DFT results

PET-OMat-S (machine-learned potential) predicts that CaAl4As4Se [R3m] (remark: without LO-TO splitting) has a highest-frequency Γ mode without LO–TO splitting of 384 cm^-1.

DFT-r2SCAN gives NbNi6Cd [P4/mmm] (remark: without LO-TO splitting) a highest-frequency Γ mode without LO–TO splitting of 268 cm^-1.

DFT-PBEsol gives MnFeZn4 [P4/mmm] (remark: without LO-TO splitting) a highest-frequency Γ mode without LO–TO splitting of 253 cm^-1.

DFT-PBEsol gives TaTi2Ru3 [P4/mmm] (remark: without LO-TO splitting) a highest-frequency Γ mode without LO–TO splitting of 311 cm^-1.

DFT-PBEsol gives HfZn2Sb [I-4m2] (remark: without LO-TO splitting) a highest-frequency Γ mode without LO–TO splitting of 179 cm^-1.

rVV10 predicts that Sn2PtS3Se3 [P3m1] (-2.4% [0001] uniaxial strain) (remark: without LO-TO splitting) has a highest-frequency Γ mode without LO–TO splitting of 299 cm^-1.

PET-OMAD-S (machine-learned potential) predicts that B4 magnesium monosulfide (wurtzite starting geometry) (remark: without LO-TO splitting) has a highest-frequency Γ mode without LO–TO splitting of 335 cm^-1. Experimentally, MgS (Fm-3m) has a highest zone-centre phonon of 240 cm⁻¹ (infrared spectroscopy).

DFT-PBEsol gives Ti4Cr4C3N [I4mm] (remark: without LO-TO splitting) a highest-frequency Γ mode without LO–TO splitting of 687 cm^-1.